Computed values

| formula | space group | case | functional | remark | result | experiment |
|---|---|---|---|---|---|---|
| Sb2Ga2Se3Te3 | P2/m | - | r2SCAN+rVV10 | - | theoretical energy gap 0.00 eV | - |
| Ti | P6/mmm | - | rMS-RPBEl | - | V/N 17.2 Å³ per atom | Ti (P63/mmc): volume 17.66 Å³/atom (diffraction) |
| ZrTa7C4 | Pm | - | HSE06 | - | theoretical energy gap 0.00 eV | - |
| AgAu2InSn2 | P-4m2 | - | LDA | doubtful: it includes the strain energy of another functional's geometry | ΔEf -0.17 eV/atom | - |
| Pd5AuIn4 | P4/mmm | under biaxial strain of +3% in the (100) plane | MACE-MPA-0 (machine-learned potential) | - | V/N 17.7 Å³ per atom | - |
| Na2PdBr6 | R-3 | on the lattice of Na2PdCl6 | HSE06+D3(BJ) | - | theoretical direct band gap 1.928 eV | - |
| Fe2Pd9Cu | P4/mmm | - | mTASK | - | net magnetic moment μ 0.84 Bohr magnetons per atom | - |
| AcFeO6Br | P312 | - | SevenNet-0 (machine-learned potential) | - | VRH shear modulus G 43.20 GPa; E_Hill 113.2 GPa; C11 185.0 GPa; C12 87.66 GPa; C13 57.73 GPa; C33 135.5 GPa | - |
| TiAlMo12 | P2/m | at 12 GPa | mBEEF | - | N(E) within ~0.4 eV of EF 0.584 states/eV per atom | - |
| LuAgTeSe | P2/m | - | r2SCAN | doubtful | average electron effective mass 0.44 m_0 | - |
| vacancy-ordered double perovskite Rb2PtCl6 | Fm-3m | +0.5% biaxial strain in the (001) plane | MS-PBEl | doubtful | hole conductivity effective mass (directional harmonic mean) 2.831 m_0 | - |
| Y5HfN6 | C2/m | - | HSE06 | - | N(E) within ~0.4 eV of EF 0.108 states/eV per atom | - |
| FePt3Cu2 | P4/mmm | - | HSE06 | - | theoretical energy gap 0.00 eV | - |
| TaIr2Co | Ama2 | - | PBEsol | without LO-TO splitting | top zone-centre optical mode 241 cm^-1 | - |
| Cs4Sn2Cl4IBr3 | Amm2 | - | MGGAC | - | theoretical energy gap 1.89 eV | - |
| AsCl3 | P21/c | at 8 GPa | TM | doubtful | hole conductivity effective mass (directional harmonic mean) 2.797 m_0 | - |
| Sr3V2O8 | R-3m | +2% biaxial strain in the (10-10) plane | MACE-MPA-0 (machine-learned potential) | - | V/N 15.0 Å³ per atom | unstrained Sr3V2O8 (R-3m): volume 14.10 Å³/atom (diffraction) |
| ScAl2C6 | P6/mmm | using the ScAl2B6 cell parameters | vdW-DF3-opt2 | - | N(E) within ~0.2 eV of EF 0.352 states/eV per atom | - |
| Hf2GeSiO8 | I-4 | under biaxial strain of +1% in the (001) plane | HSE06@PBE | - | theoretical energy gap 6.46 eV | - |
| Ni7PtSn8 | P-3m1 | - | HISS | - | theoretical energy gap 0.00 eV | - |
| lapieite (CuNiSbS3) | - | under biaxial strain of -1% in the (001) plane | SevenNet-l3i5+D3(BJ) (machine-learned potential) | doubtful: it relaxed to a cell whose proportions differ from the given one's by over 8% | V/N 17.5 Å³ per atom | - |
| AgHg2InSe2S2 | P1 | - | PBEsol | - | V/N 26.3 Å³ per atom | - |
| V2Se3SH2 | Cm | - | r2SCAN+D3(BJ) | doubtful | average electron effective mass 0.89 m_0 | - |
| RuIrO4 | Cmmm | +2% uniaxial strain along [010] | PET-OMat-S (machine-learned potential) | - | V/N 10.9 Å³ per atom | - |